[PBE] Al3ScO6 in Cm: formation energy = -2.88 eV/atom
[LAK] MoFe2B4 in Immm, +1.5% uniaxial strain along [001], other dimensions held (remark: doubtful: the cells may be in different spin or electronic states, so their differences needn't come from the stated change): magnetic moment = 0.55 μB/atom
[PBE] CoY6Br10 in P-1, -2% strain applied along the [100] axis (remark: doubtful: the cells may differ in a second way, such as a distortion that only some of them made, so their differences needn't come from the stated change): largest spin moment on one atom = 0.143 μB
[PBEsol] ZnMnSe2 in Cm: largest spin moment on one atom = 3.971 μB
[SCAN] TiHf2S3Se3, sheet, isotropic in-plane strain of +3% (remark: doubtful): electron affinity = 5.37 eV
[LDA] MoTiS4 in P2/m, +3% (001) biaxial strain, out-of-plane dimension fixed: density of states within about 0.2 eV of the Fermi level = 0.613 states/eV per atom, energy relative to the unstrained cell = 19.78 meV/atom, mean in-plane stress, positive in tension = 5.499 GPa
[PBEsol] Al2CuNi in Imm2, +1% strain along [001], no Poisson relaxation: calculated band gap = 0.00 eV
[LDA] InC in Fm-3m, fixed InN cell: elastic constant C44 = 63.67 GPa, Poisson's ratio (Hill average) = 0.326, longitudinal speed of sound in a polycrystal = 6.126 km/s, transverse speed of sound in a polycrystal = 3.111 km/s, elastic Debye temperature = 448.5 K
[PET-MAD-S 1.6 (machine-learned potential)] GaAs: volume = 22.8 Å³/atom [measured: volume 22.59 Å³/atom (diffraction)]
[PET-OMat-S (machine-learned potential)] Ga3PAs2 in Cc: volume = 22.8 Å³/atom
[B3LYP] rock-salt MgS: calculated band gap = 4.16 eV
[r2SCAN] SiTe2, sheet (remark: doubtful): work function = 5.01 eV